DFT results

BaSnS3 [P6_3/mmc, No. 194] was studied in revPBE, where its lowest ω_opt(Γ) (< 0 if imaginary) equals -62.74 cm^-1.

In the lab, GaP0.5As0.5 (alloy, F-43m) shows a band gap of 2.0 eV (300 K). Within DFT-r2SCAN, ordered GaP0.5As0.5 [Ima2, No. 46] is found to have a theoretical energy gap of 1.5 eV.